DFT results

Al3VO6 (R-3) / r²SCAN+U, at 300 K with vibrations / vibrationally corrected r²SCAN+U equilibrium volume at room temperature 9.01 Å³/atom
MgNiSiO4 (Imma, No. 74) / r²SCAN+U, at 300 K with vibrations / vibrationally corrected r²SCAN+U equilibrium volume at room temperature 9.44 Å³/atom
Bi2CuO4 (P4/ncc, No. 130) / r²SCAN+U, at 300 K with vibrations / vibrationally corrected r²SCAN+U equilibrium volume at room temperature 15.25 Å³/atom [measured: volume = 14.96 Å³/atom (30 K, diffraction)]